compound	space group	case	observed	theory	remark	result
Sb2STe2	P2/m	+2% uniaxial strain along [010], other dimensions held	-	HSE06+D3	-	calculated lowest direct band-gap energy E_dir 0.617 eV; median ħω of optical transitions 2.325 eV; total energy per atom referenced to zero strain 2.774 meV/atom; uniaxial tensile stress (negative in compression) 1.482 GPa
Hf2Ge	I4/mcm	-0.8% biaxial strain in the (110) plane	unstrained Hf2Ge (I4/mcm): band gap 0 eV (metallic, no gap)	r²SCAN+SOC	-	calculated bandgap energy 0.00 eV
TiRu8	I4/mmm	-	-	r2SCAN	-	crystallographic density D_x 11.39 g/cc; mean distance to the closest neighbouring atom 2.638 Å; cell parameter a 8.110 Å; length of lattice vector c 3.796 Å; ⟨d⟩ from the Ti site to its 12 NNs 2.736 Å
MgSc2Fe	P4/mmm, no. 123	+2% equibiaxial strain in (001), other strain components zero	-	SevenNet-0 (machine-learned potential)	-	total energy per atom referenced to zero strain 9.000 meV/atom; ⟨σ_∥⟩ (tension positive) 3.544 GPa
InSnAs	I4mm, no. 107	-	-	PBEsol	-	lowest ω_opt(Γ) (< 0 if imaginary) 57.09 cm⁻¹
Cs3AsS4	I-43m	-	-	HSE06	-	crystallographic density D_x 3.325 g/cc; mean distance to the closest neighbouring atom 2.659 Å; cell parameter a 8.440 Å; ⟨d⟩ from the Cs site to its 4 NNs 3.455 Å
C6Al2Cl10N2Se4	P-1	-	-	HSE06+D3(BJ)	doubtful	directionally averaged hole effective mass (harmonic mean) 4.020 m_0
EuNiGa6	P4/mmm, no. 123	-	-	PBEsol	-	density of electronic states g(E) within roughly 0.2 eV on either side of the Fermi level 0.424 states/eV per atom; Voigt–Reuss–Hill shear modulus 42.30 GPa; Young's modulus E in the Hill approximation 108.4 GPa; C11 144.8 GPa; C12 38.62 GPa; C13 58.78 GPa
SrAu2Ga2	P4/nmm, no. 129	-	-	r²SCAN+SOC	-	volume 21.2 Å³ per atom
Ca3Mo2O7	I4/mmm	-	-	PBEsol	-	lowest ω_opt(Γ) (< 0 if imaginary) -63.22 cm⁻¹
Zn3Pb5Se4Te4	Cm	-	-	PBEsol	-	volume 33.1 Å³ per atom
Pd2NiSn	P4/mmm, no. 123	-	-	LDA	-	E_f -0.36 eV atom⁻¹